Computed values

According to SevenNet-l3i5 (machine-learned potential), Ti3SiB (Cmcm) (on the lattice of Ti3SiC) has a polycrystalline shear modulus in the Voigt-Reuss-Hill approximation of 51.52 GPa, a Young's modulus (Voigt–Reuss–Hill average) of 139.2 GPa, a Poisson's ratio (Hill) of 0.351, a polycrystalline P-wave velocity of 7.101 km s⁻¹, a v_t (polycrystal) of 3.401 km s⁻¹ and a Θ_D (elastic) of 476.9 K.
At the HSE06+D3(BJ) level, C6H2F4 (P21/c) (at 2 GPa) (remark: without LO-TO splitting) shows a highest Γ-point phonon frequency of 3287 1/cm.
At the optB88-vdW level, hexagonal ordered Sr₂Cu₂As₀.₅P₀.₅Bi (P6̄m2) shows a theoretical E_g of 0.00 eV.
At the HSE06 level, tetragonal NaLiRaSnSe₄ (I4̄) shows a theoretical E_g of 2.95 eV.
At the PBEsol level, tetragonal Ba₂CuInO₃S (P4/nmm) shows a theoretical E_g of 0.54 eV.
According to MACE-MPA-0 (machine-learned potential), tetragonal WNi₈ (I4/mmm) has a polycrystalline shear modulus in the Voigt-Reuss-Hill approximation of 94.94 GPa, a Young's modulus (Voigt–Reuss–Hill average) of 247.7 GPa, an elastic stiffness coefficient c11 of 354.8 GPa, an elastic stiffness coefficient c12 of 94.50 GPa, an elastic stiffness coefficient c13 of 174.0 GPa and an elastic stiffness coefficient c33 of 308.1 GPa.
At the rVV10 level, monoclinic NbMn₂O₆ (C2/m) shows a compression modulus of 58 GPa.
According to HSE06, monoclinic aluminium niobate has a theoretical lowest direct band-gap energy E_dir of 5.475 eV.
According to SevenNet-0 (machine-learned potential), Pb2HfNbO6 (I4mm) (remark: without LO-TO splitting) has a highest Γ-point phonon frequency of 700 1/cm.
At the PET-OMat-S (machine-learned potential) level, tetragonal CoAg₅Al (I4mm) (remark: without LO-TO splitting) shows a highest Γ-point phonon frequency of 235 1/cm.
At the r2SCAN level, Fe4Pt5Ni (P4/mmm) (at 3 GPa) shows a unit-cell edge length a of 2.715 angstrom, a cell length c of 18.42 angstrom, a ρ_calc of 15.38 g cm⁻³, an avg. NN distance r_NN of 2.656 angstrom, a smallest first-neighbour distance of platinum of 2.629 angstrom and a maximum distance from Pt to its first-shell neighbors of 2.715 angstrom.
At the HSE06 level, Nb3VAu2 (P1) shows a cell volume per atom of 16.7 Å3/atom.
At the vdW-DF-C09 level, hexagonal SrCuPb (P6₃/mmc) (using the SrCuGe cell parameters) shows a density of electronic states g(E) within roughly 0.2 eV on either side of the Fermi level of 0.766 states/eV per atom.
At the PBEsol level, rhombohedral TlSnBi (R3m) shows a density of electronic states g(E) within roughly 0.2 eV on either side of the Fermi level of 0.383 states/eV per atom and a mean carrier speed at the Fermi energy of 6.691 10⁵ m/s.
At the LDA level, hexagonal aluminium diboride (P6/mmm) (remark: without LO-TO splitting) shows a highest Γ-point phonon frequency of 1022 1/cm. In the lab, it shows a highest zone-centre phonon of 980 cm⁻¹ (hexagonal AlB2-type, Raman scattering).
According to LDA, tetragonal RbAg₂PS₄ (I4̄2m) (remark: doubtful: it includes the strain energy of another functional's geometry) has a formation enthalpy of -0.55 eV per atom.